Simulation summary

crystal; symmetry; case; method; remark; result; observed
Al4Se3S; P3m1; -; PBE+D3(BJ); -; "D_calc 3.287 g/cm3; average nearest-neighbor distance 2.420 Å; cell parameter a 3.687 Å; c-axis lattice parameter 16.17 Å; average distance from the Al site to its 4 nearest neighbors 2.456 Å"; -
SmY; P4/mmm; -; PBEsol; -; "D_calc 6.229 g/cm3; average nearest-neighbor distance 3.523 Å; cell parameter a 3.523 Å; c-axis lattice parameter 5.140 Å; average distance from the Y site to its 12 nearest neighbors 3.560 Å"; -
PbSrHfZrO6; F-43m; -; PBEsol; -; "D_calc 7.822 g/cm3; average nearest-neighbor distance 2.229 Å; cell parameter a 8.247 Å; average distance from the Pb site to its 12 nearest neighbors 2.916 Å"; -
GaAlO3; R-3; -; PBEsol; -; "D_calc 5.258 g/cm3; average nearest-neighbor distance 1.884 Å; cell parameter a 4.886 Å; c-axis lattice parameter 13.26 Å; average distance from the Al site to its 6 nearest neighbors 1.918 Å"; -
Pt4GeSi3; Pmc2_1; -; PBEsol; -; "D_calc 12.78 g/cm3; average nearest-neighbor distance 2.433 Å; cell parameter a 3.621 Å; lattice parameter b 11.96 Å; c-axis lattice parameter 5.625 Å; average distance from the Pt site to its 10 nearest neighbors 2.685 Å"; -
CaCdO2; P4/mmm; -; PBEsol; -; "D_calc 5.814 g/cm3; average nearest-neighbor distance 2.358 Å; cell parameter a 3.343 Å; c-axis lattice parameter 4.716 Å; average distance from the Ca site to its 6 nearest neighbors 2.362 Å"; -
InGaN2; P3m1; -; r2SCAN; -; "D_calc 6.533 g/cm3; average nearest-neighbor distance 1.998 Å; cell parameter a 3.365 Å; c-axis lattice parameter 5.509 Å; average distance from the Ga site to its 4 nearest neighbors 2.004 Å"; -
Hf3Cu4As2; P-62m; -; r2SCAN; -; "D_calc 11.33 g/cm3; average nearest-neighbor distance 2.519 Å; cell parameter a 6.319 Å; c-axis lattice parameter 3.982 Å; average distance from the As site to its 9 nearest neighbors 2.659 Å"; -
Au3AsSe4; I-42m; -; PBE; -; "D_calc 7.697 g/cm3; average nearest-neighbor distance 2.559 Å; cell parameter a 5.973 Å; c-axis lattice parameter 11.87 Å; average distance from the Au site to its 4 nearest neighbors 2.596 Å"; -
Nb2S5; Pmmn; -; PBEsol; -; "D_calc 3.046 g/cm3; average nearest-neighbor distance 2.254 Å; cell parameter a 4.565 Å; lattice parameter b 14.50 Å; c-axis lattice parameter 5.703 Å; average distance from the S site to its first coordination shell 2.381 Å"; -
LaVO3; Pm-3m; -; PBEsol; not the ground state; "D_calc 6.970 g/cm3; average nearest-neighbor distance 2.080 Å; cell parameter a 3.841 Å; average distance from the V site to its 6 nearest neighbors 1.920 Å"; a = 3.91 Å (diffraction)
TiFe6Si6; P6/mmm; -; PBE; -; "D_calc 5.802 g/cm3; average nearest-neighbor distance 2.410 Å; cell parameter a 4.859 Å; c-axis lattice parameter 7.717 Å; average distance from the Ti site to its 20 nearest neighbors 2.964 Å"; -
WMoSe6; P2_1; -; PBEsol; -; "D_calc 6.326 g/cm3; average nearest-neighbor distance 2.388 Å; cell parameter a 4.854 Å; lattice parameter b 9.027 Å; c-axis lattice parameter 9.038 Å; conventional unit cell angle β 92.44 deg"; -
Sn2ZrTiO6; P4/mmm; -; PBEsol; -; "D_calc 6.038 g/cm3; average nearest-neighbor distance 2.129 Å; cell parameter a 4.033 Å; c-axis lattice parameter 7.988 Å; average distance from the Sn site to its 12 nearest neighbors 2.844 Å"; -
cubic KNbO3; -; -; PBE; -; "D_calc 4.582 g/cm3; average nearest-neighbor distance 2.180 Å; cell parameter a 4.026 Å; average distance from the K site to its 12 nearest neighbors 2.847 Å"; density = 4.634 g/cm³ (cubic perovskite, calculated from crystal structure), a = 4.02 Å (E2_1 (perovskite type), listed as cubic, diffraction)
SiGe3C4; P-43m; -1% [001] uniaxial strain; PBEsol; -; "D_calc 5.344 g/cm3; average nearest-neighbor distance 1.924 Å; shortest center-to-vertex distance in the C coordination polyhedron 1.897 Å; d_max from C to its first coordination shell 1.969 Å; mean strain normal to the load axis 0.270 %"; -